crystal & space group & system & theory & remark & result & measured \\
\hline
CsAuSe & Cmcm, orthorhombic & - & DFT-PBEsol & - & calculated smallest direct gap 1.861 eV & - \\
GeSiO4 & Cmmm, orthorhombic & -2% uniaxial strain along [001] & GW (G0W0 from PBE) & - & calculated smallest direct gap 5.631 eV & - \\
WTi3CN3 & P3m1 & +1% uniaxial strain along [11-20] & DFT-PBEsol & - & density of states within about 0.2 eV of the Fermi level 0.674 states/eV per atom & - \\
HgZnBr4 & - & sheet & HSEsol & - & calculated smallest direct gap 3.173 eV & - \\
La3NbO7 & Cmcm, orthorhombic & - & PW91 & - & calculated band gap 2.95 eV & La3NbO7 (phase not stated): band gap 3.9 eV (powder) \\
Fe3AuZn2 & P-3m1, trigonal & - & DFT (LDA) & - & net magnetic moment 1.15 μB/atom & - \\
WMo5 & P4/mmm & -1.6% uniaxial strain along [001] & DFT-r2SCAN & - & density of states within about 0.2 eV of the Fermi level 0.490 states/eV per atom & - \\
Se & P3121, trigonal & -1.5% biaxial strain in the (0001) plane & PET-OMAD-S+D3(BJ) (machine-learned potential) & - & volume 22.0 Å³/atom & unstrained Se (P3121): volume 27.26 Å³/atom (diffraction) \\
AuReO4 & I41/a, tetragonal & - & RPBE & doubtful: it includes the strain energy of another functional's geometry & formation energy -0.87 eV/atom & - \\
BaAl2TiO6 & R32, rhombohedral & - & DFT-r2SCAN & doubtful: it includes the strain energy of another functional's geometry & formation energy -2.96 eV/atom & - \\
B4AlP4As & Imm2, orthorhombic & - & GFN1-xTB (tight binding) & - & lowest optical phonon at the zone centre (negative if imaginary) 36.64 cm⁻¹ & - \\
SnSiO4 & Cmmm, orthorhombic & +0.5% biaxial strain in the (001) plane & PET-OMAD-S (machine-learned potential) & - & energy relative to the unstrained cell 0.634 meV/atom; mean in-plane stress, positive in tension 2.022 GPa & - \\
SnSi2O6 & C222, orthorhombic & - & DFT-PBEsol & - & longest distance from O to its first shell of neighbours 1.631 Å & - \\
CaTiO3 & P4mm, tetragonal & - & MACE-MPA-0+D3(BJ) (machine-learned potential) & doubtful: it relaxed to a cell whose proportions differ from the given one's by over 8%; without LO-TO splitting & highest zone-center phonon frequency 662 cm-1 & - \\
Na2LiNbO4 & P-6m2, hexagonal & - & revPBE & - & formation energy -1.81 eV/atom & - \\
PbCaZr2O6 & Cmmm, orthorhombic & - & MACE-MPA-0 (machine-learned potential) & - & lowest optical phonon at the zone centre (negative if imaginary) -112.6 cm⁻¹ & - \\